Calculated properties

r²SCAN gives Mg$_2$HgS$_3$ (#36) an electronic permittivity of 4.79.
r2SCAN, of the electrons alone, at long wavelengths predicts that AgZn$_2$InTe$_4$ (#121) has a birefringence of 0.015 and a refractive index of 2.949.
r²SCAN predicts that TiNb$_5$ (#65) has a bulk modulus of 162 GPa.
Boltzmann equation in r2SCAN, with As's mass set to 127.6 gives Gd3As2Te (C2/m) (temperature: 300, mass of: As, mass: 127.6) a mean width of the phonons, as a share of their frequency, at 300 K by the Boltzmann equation in r2SCAN, with one element's mass changed of 0.43 %, a share of the lattice thermal conductivity that is tunnelling between modes at 300 K by the Boltzmann equation in r2SCAN, with one element's mass changed of 1.85 %, a share of the heat-carrying phonons' scattering that is by four-phonon collisions at 300 K by the Boltzmann equation in r2SCAN, with one element's mass changed of 12.3 % and a free path beyond which half of the heat is carried at 300 K by the Boltzmann equation in r2SCAN, with one element's mass changed of 44.6 nm.
r²SCAN gives La$_2$CCl (#166) a volume of 24 Å³/atom. As measured, La2CCl (R-3m) has a volume of 23.54 Å³/atom (diffraction).
Boltzmann equation in r2SCAN+U gives quadruple perovskite NdCu₃Fe₄O₁₂ (temperature: 900) a mean width of the phonons, as a share of their frequency, at 900 K by the Boltzmann equation in r2SCAN+U of 5.30 %.
r2SCAN+rVV10, from the optical spectrum predicts that Nd4ZnTe3 (Cmmm) has a plasma energy of the free electrons of 2.33 eV.
r²SCAN predicts that Si$_2$Se (110) (#63) (remark: perhaps lowered by a distortion) has a surface energy of 0.5 J/m2.
Boltzmann equation in the hybrid HSE06, with Zn's mass set to 24.3 gives Mg$_2$ZnAs$_2$ (#156) (temperature: 300, mass of: Zn, mass: 24.3) a mean lattice thermal conductivity at 300 K by the Boltzmann equation in HSE06, with one element's mass changed of 1.90 W/(m K), a lattice thermal conductivity in its best direction at 300 K by the Boltzmann equation in HSE06, with one element's mass changed of 2.11 W/(m K), a lattice thermal conductivity in its worst direction at 300 K by the Boltzmann equation in HSE06, with one element's mass changed of 1.49 W/(m K), a ratio of the best direction's lattice thermal conductivity to the worst's at 300 K by the Boltzmann equation in HSE06, with one element's mass changed of 1.42, a mean lattice thermal conductivity with one isotope of each element at 300 K by the Boltzmann equation in HSE06, with one element's mass changed of 1.92 W/(m K) and a mean width of the phonons, as a share of their frequency, at 300 K by the Boltzmann equation in HSE06, with one element's mass changed of 4.62 %.
r²SCAN gives the (110) surface of NaAlSe2 (I4/mcm) an ionization energy of 4.4 eV.
r²SCAN predicts that Cu$_2$GaAlSe$_2$S$_2$ (001) (#5) has a surface energy of 0.5 J/m2.
r²SCAN predicts that Zr12Tl3Sn (Im-3m) has a net moment of 0.0 μB/atom.
Boltzmann equation in PET-OMat, on a structure that the potential relaxed and DFT didn't predicts that Ce$_5$Nb$_2$O$_{12}$ (#12) (temperature: 300) has a mean width of the phonons, as a share of their frequency, at 300 K by the Boltzmann equation in a learned potential of 2.46 %, a share of the lattice thermal conductivity that is tunnelling between modes at 300 K by the Boltzmann equation in a learned potential of 9.51 %, a share of the heat-carrying phonons' scattering that is by four-phonon collisions at 300 K by the Boltzmann equation in a learned potential of 4.0 % and a free path beyond which half of the heat is carried at 300 K by the Boltzmann equation in a learned potential of 35.4 nm.
r2SCANh, of the electrons alone, at long wavelengths gives Cs$_2$Ti$_5$O$_{11}$ (#12) a refractive index of 1.968 and a birefringence of 0.223.
r²SCAN predicts that TlSbTeO$_6$ (#74) (non-spin-polarized) has an energy of formation of -1.3 eV/atom.
r²SCAN gives Ba2VO4 (P21/c) a shear modulus of 33 GPa and a Young's modulus of 85 GPa.